Simulation summary

Compound  Symmetry  Case  Method  Volume [Å³/atom]  observed
MnCdS₂  P3m1  -  DFT (PBE)  24.1  -
GaInSc₃N₅  I4mm  uniaxial strain ε = -0.5% along [001]  DFT (PBE)  11.7  -
Ti₂SrBaO₆  R3m  +0.75% equibiaxial strain in (0001)  PET-OMAD-S (machine-learned potential)  12.4  -
SnGeSb₄Te₈  P2/m  uniaxial strain ε = -0.75% along [100]  rev-vdW-DF2  31.8  -
BiFeI  Pmn2₁  uniaxial strain ε = -2.25% along [001]  PET-OMat-S (machine-learned potential)  24.5  -
NiAs-type CrSb  P6₃/mmc  at 15 GPa  DFT (PBEsol)  17.1  CrSb (P63/mmc) at ambient pressure: volume 19.88 Å³/atom (diffraction)
Mg2Al5  I4/mmm  +2.4% uniaxial strain along [110]  MEAM (force field)  18.5  -
SiCO₄  Cmmm  at 20 GPa  DFT-LDA  6.4  -
Sn  Pm-3m  -  rSCAN  28.6  Sn (I41/amd): volume 27.06 Å³/atom (298 K, diffraction)
Bi₄CrMo  C2  uniaxial strain ε = +1% along [001]  DFT (PBEsol)  25.4  -
Co₂RhRu  P3m1  +1.5% equibiaxial strain in (0001)  DFT-LDA  12.0  -
ReWS₄  R3m  at 1.5 GPa  PBE+D3(BJ)  16.8  -
InGaN2  P3m1  -  DFT (PBE)  13.9  -
InBN₂  Cm  uniaxial strain ε = +2% along [010]  DFT (PBEsol)  11.4  -
SnGeO₄  Pnc2  -  DFT (PBE)  11.0  -
AlGa₄P₅  Cm  +2% equibiaxial strain in (001)  SevenNet-0 (machine-learned potential)  21.3  -
Hf₃NbO₈  P2/m  -  DFT (PBE)  12.6  -
delafossite InCuO₂  -  +1% equibiaxial strain in (10-10)  PET-OMat-S (machine-learned potential)  14.4  unstrained InCuO2 (R-3m): volume 13.60 Å³/atom (diffraction)
Ga₂NP  P3m1  -  AM05  15.6  -
CrLaGe₃  P6₃/mmc  -  DFT (PBEsol)  18.4  volume 19.20 Å³/atom (295 K, diffraction)
Sn₂GeSi₇  R3m  -3% equibiaxial strain in (0001)  PET-OMAD-S (machine-learned potential)  21.9  -
InAl3N4  P3m1  -  DFT (PBEsol)  11.6  -
MnInZnO₄  Imma  -  PBE+U  12.3  -
Co₃FeB₂  Fmm2  -  DFT (PBE)  8.8  -
Sc4InB2N7  Cm  +0.5% biaxial strain in the (001) plane  SevenNet-0 (machine-learned potential)  12.1  -
Ru₂NbTa  P4/mmm  -3.6% equibiaxial strain in (001)  DFT (PBE)  15.6  -
AlGaPAs  Pmm2  uniaxial strain ε = -2.4% along [010]  GFN1-xTB (tight binding)  22.0  -
Ge7Si  P3m1  -  GFN1-xTB (tight binding)  24.0  -
Mg₂SSe  P-4m2  -  DFT (PBE)  24.9  -
MoTiN₂F₄  Amm2  -  PET-MAD-S 1.6+D3(BJ) (machine-learned potential)  14.5  -
Ba2LaAg5S6  C2/m  -2.4% biaxial strain in the (001) plane  DFT (PBEsol)  22.2  unstrained Ba2LaAg5S6 (C2/m): volume 23.47 Å³/atom (diffraction)
SrO  P6₃/mmc  initially wurtzite  TPSS  20.6  SrO (Fm-3m): volume 17.19 Å³/atom (298 K, diffraction)